Computed values

According to rVV10, W2MoO6 in P3m1 (remark: without LO-TO splitting) has an ω_max(Γ) of 697 cm^-1.
According to MACE-MPA-0 (machine-learned potential), hafnium germanate in I41md (remark: without LO-TO splitting) has an ω_max(Γ) of 798 cm^-1.
At the RPBE level, Ag2TaNbO6 in R3 (remark: without LO-TO splitting) shows an ω_max(Γ) of 869 cm^-1.
At the DFT-PBEsol level, InAlO3 in P63/mmc ([0001] axis strained by +1%, remaining dimensions unchanged) (remark: without LO-TO splitting) shows an ω_max(Γ) of 738 cm^-1.
According to MACE-MPA-0 (machine-learned potential), SiO2 in Pna21 (+1.6% uniaxial strain along [001], other dimensions held) (remark: without LO-TO splitting) has an ω_max(Γ) of 1161 cm^-1. In the lab, unstrained SiO2 (rutile (stishovite), P42/mnm) shows a highest zone-centre phonon of 967 cm⁻¹ (Raman scattering).
According to PET-OMat-S (machine-learned potential), TiVSi2 in Pmmm (remark: without LO-TO splitting) has an ω_max(Γ) of 424 cm^-1.
According to DFT (LDA), PbZnS2 in R-3m (remark: without LO-TO splitting) has an ω_max(Γ) of 283 cm^-1.
At the PET-OMat-S (machine-learned potential) level, beta′-AgZn (remark: without LO-TO splitting) shows an ω_max(Γ) of 144 cm^-1.